When a (11-20)-oriented Mg3ZnS4 surface (R-3m) (d_slab = 9.1 Å) is calculated with PBEsol+D3, the calculated E_gap is 1.25 eV. When a (010)-oriented Ta2Mo2AsP3 surface (Cm) (d_slab = 8.3 Å) is calculated with rev-vdW-DF2, the electronic density of states near the Fermi level (within about 0.2 eV) is 0.598 states/eV per atom. We ran PBE+D3(BJ) on the (110) surface of zinc-blende HgSe (F-43m) (8.9 Å film) (remark: doubtful: it includes the strain energy of another functional's geometry) and found that its surface energy γ is 0.30 J m⁻². When SnWO4 (I41md) is calculated with DFT (LDA) (remark: doubtful: it includes the strain energy of another functional's geometry), the ΔE_mix vs. P42/mnm SnO2 and P42/mnm WO2 is 119.3 meV per atom. When Al substituting for Ge (site 2 of 5) in Ge5Si3 (P3m1) (1 in 20) is calculated with MACE-MPA-0 (machine-learned potential), the substitution energy E_sub is 0.30 eV. We ran DFT-HSE06 on YSc2InN4 (I-4m2) and found that its calculated smallest direct gap is 1.830 eV. When GaAlO3 (R-3) is calculated with DFT-PBE, the volume is 9.4 Å³ per atom. We ran DFT-r2SCAN on substitutional Ga on the Cd site in Cu3Au-type Pt3Cd (site fraction 1/8) and found that its lattice constant a is 3.999 angstrom, its average bond length at the dopant site (12 nearest neighbors) is 2.776 angstrom and its relative variation of the volume per atom is -0.836 %. We ran DFT-PBEsol on substitutional As on the S site (site 4 of 5) in a sheet of Nb2W2MoS10 (site fraction 1/20) and found that its substitution energy E_sub is 2.22 eV. When a (010)-oriented Co4HfZrSi4 surface (C2/m) (d_slab = 5.5 Å) is calculated with DFT-PBEsol, the average nearest-neighbor distance ⟨dNN⟩ is 2.318 angstrom, the geometric slab thickness excluding atomic radii is 4.027 angstrom and the separation of the closest pair of atoms is 2.165 angstrom. We ran PBE+D3(BJ) on substitutional Nb on the Sn site in SnPtS2Se2 (P3m1) (site fraction 1/4) (remark: doubtful: the moment doesn't fit the electron count, so bands are partly filled on this k-mesh) and found that its net spin magnetisation per cell is 0.525 μB and its largest atomic spin magnetic moment is 0.147 μB. When a (111)-oriented Cr surface (Im-3m) (d_slab = 6.5 Å) is calculated with DFT-r2SCAN, the work function is 4.27 eV. In experiments on Cr (Im-3m), the work function is 4.5 eV. When a (010)-oriented Ba2LaTaO6 surface (C2/m) (d_slab = 9.1 Å) is calculated with DFT-PBEsol, the ionization potential is 5.09 eV. When Cs2PtCl6 (Fm-3m) is calculated with DFT-PBE, the ΔHf is -1.31 eV/atom. When an ultrathin sheet of Sb2Te3 (R-3m) (2L) is calculated with HSE06+D3(BJ), the calculated smallest direct gap is 0.626 eV. We ran DFT-PBEsol on a (100) film of ThSb2 (about 9 Å thick, with P for the outermost Sb) (remark: doubtful) and found that its electronic density of states near the Fermi level (within about 0.2 eV) is 0.664 states/eV per atom. We ran DFT (LDA) on a (11-20)-oriented RuPt surface (P-6m2) (d_slab = 8.2 Å) (remark: doubtful: it includes the strain energy of another functional's geometry) and found that its surface energy γ is 2.86 J m⁻². We ran DFT-PBEsol on ZnGeN2 (P2_1/c) and found that its lattice constant a is 5.482 angstrom, its b-axis length is 6.382 angstrom, its cell length c is 5.485 angstrom, its mass density is 5.747 g/cm3, its average nearest-neighbor distance ⟨dNN⟩ is 1.898 angstrom and its conventional-cell β is 91.07 °. When a (110)-oriented TiRuNiAl surface (P4mm) (d_slab = 6.4 Å) is calculated with DFT-PBE (remark: doubtful: it includes the strain energy of another functional's geometry), the surface energy γ is 1.88 J m⁻². When AgAl4 (P-6m2) is calculated with DFT-PBEsol, the lattice constant a is 2.883 angstrom and the cell length c is 22.68 angstrom. We ran DFT-PBE on S substituting for N (site 1 of 2) in beta-Si3N4 (P63/m) (1 in 24) (remark: doubtful: it includes the strain energy of another functional's geometry) and found that its substitution energy E_sub is 5.72 eV. We ran DFT-PBE on a neutral Zn vacancy defect in kesterite-type Cu2ZnSnS4 (pure-element reservoirs, 32-atom supercell) and found that its E_f is 2.12 eV. When a (11-20)-oriented InGaPSb surface (R3m) (d_slab = 4.2 Å) is calculated with DFT-PBEsol, the ionization potential is 5.22 eV. We ran DFT-PBEsol on a neutral S vacancy (site 3 of 5) in Cd3Zn3S5Se (P3m1) (36-atom cell, from the pure elements) and found that its E_f is 3.13 eV. We ran DFT-r2SCAN on substitutional Cl on the O site (3-fold site) in Zr3TiO8 (Fmm2) (site fraction 1/16) and found that its lattice constant a is 7.667 angstrom, its b-axis length is 7.034 angstrom, its cell length c is 10.98 angstrom, its average bond length at the dopant site (3 nearest neighbors) is 2.589 angstrom and its relative variation of the volume per atom is 7.148 %. When the (11-20) surface of Ga2AsSb (P3m1) (10.6 Å film) is calculated with DFT-PBE, the surface energy γ is 0.36 J m⁻². When the (010) surface of InGaAlP3 (Cm) (8.0 Å film) is calculated with revPBE, the ionization potential is 5.42 eV. When substitutional Bi on the Hf site in HfSiC2 (R3m) (at a (0001) biaxial strain of +2.25% (ordered structure's axes), site fraction 1/7) is calculated with DFT (LDA) (remark: doubtful), the net spin magnetisation per cell is 0.001 μB and the largest atomic spin magnetic moment is 0.000 μB. When ZrGeSb (P4/nmm) is calculated with DFT-PBE, the electronic density of states near the Fermi level (within about 0.2 eV) is 0.344 states/eV per atom. When KCrF3 (C2/m) is calculated with DFT (LDA), the largest atomic spin magnetic moment is 3.980 μB. Experiment gives it an ordered moment of 3.34 μB (monoclinic perovskite (I112/m), for Cr, 10 K, neutron powder diffraction). We ran DFT-PBEsol on the (100) surface of W2MoSi6 (C2/m) (3.9 Å film) and found that its average nearest-neighbor distance ⟨dNN⟩ is 2.501 angstrom, its geometric slab thickness excluding atomic radii is 2.472 angstrom and its separation of the closest pair of atoms is 2.459 angstrom. When the (010) surface of Mg2HgZnO4 (Amm2) (4.0 Å film) is calculated with DFT-PBE (remark: doubtful: the cells may differ in a second way, such as a distortion that only some of them made, so their differences needn't come from the stated change), the work function is 4.76 eV.